Calculated properties

1T-HfS2 in P-3m1 by DFT (LDA) → direction-averaged hole mass m$_{h}$ (harmonic mean) 0.597 m0
GeBiSbTe4 in R3m, neutral Sb_{i}, supercell size: 28 atoms by rev-vdW-DF2 → max. displacement of host atoms 0.965 angstrom
trigonal WMoS$_{2}$Se$_{2}$ in P3m1, no. 156, neutral O interstitial (O$_{i}$), 36-atom cell, from the pure elements by DFT-PBEsol (remark: doubtful: it includes the strain energy of another functional's geometry) → formation energy 0.09 eV
monoclinic AgAlCl$_{4}$ in C2/m, no. 12 by PET-OMat-S+D3(BJ) (machine-learned potential) (remark: without LO-TO splitting) → top zone-centre optical mode 403 cm⁻¹
hexagonal Pr in P6$_{3}$/mmc, no. 194 by DFT-PBEsol → DOS near E$_{F}$ (about ±0.2 eV) 6.059 states/eV per atom, Fermi velocity averaged over the Fermi surface 1.110 10⁵ m/s, electron spin polarization in an energy window around E$_{F}$ 70.99 %, maximum spin magnetic moment on a single atom 1.755 μB; vs experiment: Pr (α-dcph, P63/mmc): ordered moment = 0.36 μB (for Pr)
LiY3S3Te2 in P-62m by DFT (LDA) → direction-averaged hole mass m$_{h}$ (harmonic mean) 0.575 m0
monoclinic HfZrS$_{4}$ in P2/m, no. 10, free-standing 2D crystal, 1 layer by optB88-vdW → energy of cleavage 0.42 J/m²
WSeS in P-6m2, P substituting for S (site 2 of 2), 1 in 12 by DFT (LDA) (remark: doubtful: it includes the strain energy of another functional's geometry) → ΔE$_{sub}$ 1.81 eV
rhombohedral PbCdTe$_{2}$ in R3m, no. 160, free-standing 2D crystal, 1 layer by HSE06@PBE → calculated smallest direct gap 1.669 eV
orthorhombic NiSBr in Pmmn, no. 59, free-standing 2D crystal, 2 layers by rev-vdW-DF2 → DOS near E$_{F}$ (about ±0.2 eV) 0.634 states/eV per atom
rutile-type VF$_{2}$, H-for-F substitution (H$_{F}$), under +0.5% of biaxial strain in the (001) plane, 1 in 16 by DFT-PBEsol → lattice parameter along the a axis 4.756 angstrom, lattice parameter c 3.190 angstrom, average distance from the impurity site to the 3 nearest atoms 1.933 angstrom, relative change in mean atomic volume -1.243 %
SnO in Pmn21, sheet, 2 layers by PBE+D3(BJ) → average nearest-neighbour interatomic distance 2.141 angstrom, height difference Δz between the highest and lowest atoms 8.374 angstrom, mean spacing of neighbouring layers 5.708 angstrom
MnFeCo2Ni4 in Pmm2 by DFT (LDA) → DOS near E$_{F}$ (about ±0.4 eV) 1.178 states/eV per atom, electron spin polarization in an energy window around E$_{F}$ -0.87 %, maximum spin magnetic moment on a single atom 2.747 μB
HfN in P63/mmc, (10-10) surface, 5.4 Å film by DFT-PBEsol → DOS near E$_{F}$ (about ±0.2 eV) 0.343 states/eV per atom
monoclinic TiW$_{4}$ in C2/m, no. 12 by PET-OMat-S (machine-learned potential) → atomic volume 16.1 A^3/atom
Ta2O5 in Pmmn, (010) surface, 13.1 Å film by PBE0@PBE → calculated smallest direct gap 4.484 eV; vs experiment: bulk Ta2O5 (Amm2): band gap = 4.0 eV (powder, diffuse reflectance)
rhombohedral TiNiSi$_{4}$ in R$\bar{3}$m, no. 166, (11$\bar{2}$0) face, 7.3 Å film by DFT-PBEsol → average nearest-neighbour interatomic distance 2.322 angstrom, vertical distance between the film's topmost and bottommost nuclei 5.498 angstrom, shortest interatomic distance 2.259 angstrom
MoFeP in Pnma, (100) surface, 11.7 Å film by DFT-PBEsol (remark: doubtful) → DOS near E$_{F}$ (about ±0.2 eV) 0.970 states/eV per atom
monoclinic Pt$_{3}$Zn$_{3}$Al$_{2}$ in Pm, no. 6 by DFT-r2SCAN → DOS near E$_{F}$ (about ±0.4 eV) 0.276 states/eV per atom
tetragonal Mg$_{5}$S$_{4}$Se in I$\bar{4}$m2, no. 119, P-for-S substitution (PS) (site 2 of 2), 12.5% P by DFT-r2SCAN → maximum spin magnetic moment on a single atom 0.322 μB
rhombohedral KNaTa$_{2}$O$_{6}$ in R3, no. 146 by rSCAN → effective mass of electrons 3.35 m0
cubic Pt in Fm$\bar{3}$m, no. 225, (111) face, 6.9 Å film by DFT-PBE → average nearest-neighbour interatomic distance 2.805 angstrom, vertical distance between the film's topmost and bottommost nuclei 4.618 angstrom, shortest interatomic distance 2.805 angstrom
tetragonal Mn$_{2}$ZnAl in P4/mmm, no. 123 by PET-OMat-S (machine-learned potential) → wavenumber of the lowest-lying optical phonon at the Brillouin zone centre (negative if imaginary) 162.0 cm⁻¹
MgZn5O6 in R3, Cu substituting for Zn (site 3 of 3), 1 in 10 by DFT-HSE06 (remark: doubtful) → calculated largest E$_{g}$ near the Fermi energy 2.480 eV
orthorhombic Hf$_{4}$ZrN$_{5}$ in Immm, no. 71, (010) face, 6.8 Å film by PET-OMat-S (machine-learned potential) → surface energy per unit area 1.11 J/m²
β-SiC, P-for-C substitution (PC), 3.7% P by DFT-PBE → lattice parameter along the a axis 4.409 angstrom, average distance from the impurity site to the 4 nearest atoms 2.154 angstrom, relative change in mean atomic volume 2.066 %
tetragonal RhAuPb$_{4}$ in I422, no. 97, (100) face, 10.7 Å film by DFT-PBE → average nearest-neighbour interatomic distance 2.864 angstrom, vertical distance between the film's topmost and bottommost nuclei 9.382 angstrom, shortest interatomic distance 2.744 angstrom
triclinic HfTiSiGe in P1, no. 1, neutral vacancy on the Hf sublattice (VHf) (next to 3 Ge and 4 Si), 32-atom cell, from the pure elements by DFT-PBEsol → formation energy 2.82 eV
monoclinic Cs$_{2}$Mg$_{2}$BrCl$_{2}$I$_{3}$ in Pm, no. 6 by MACE-MPA-0 (machine-learned potential) → maximum phonon frequency at Γ (simulation cell) 329.2 cm⁻¹, enthalpy of mixing ΔH$_{mix}$ from the Pm end members Cs$_{2}$Mg$_{2}$Br$_{3}$I$_{3}$ and Cs$_{2}$Mg$_{2}$Cl$_{3}$I$_{3}$ -1.845 meV/atom
LiMg2Pt in Fm-3m, (110) surface, 4.5 Å film by DFT-PBE (remark: doubtful: it includes the strain energy of another functional's geometry) → surface energy per unit area 1.03 J/m²
ZrWC in P3m1, neutral W vacancy, 27-atom cell, from the pure elements by DFT-r2SCAN → formation energy 3.75 eV
monoclinic ScInSi$_{2}$O$_{7}$ in C2, no. 5, neutral vacancy on the O sublattice (VO) (site 3 of 4), 33-atom cell by DFT-r2SCAN → average outward displacement of the defect's nearest neighbors -0.328 angstrom, max. displacement of host atoms 0.329 angstrom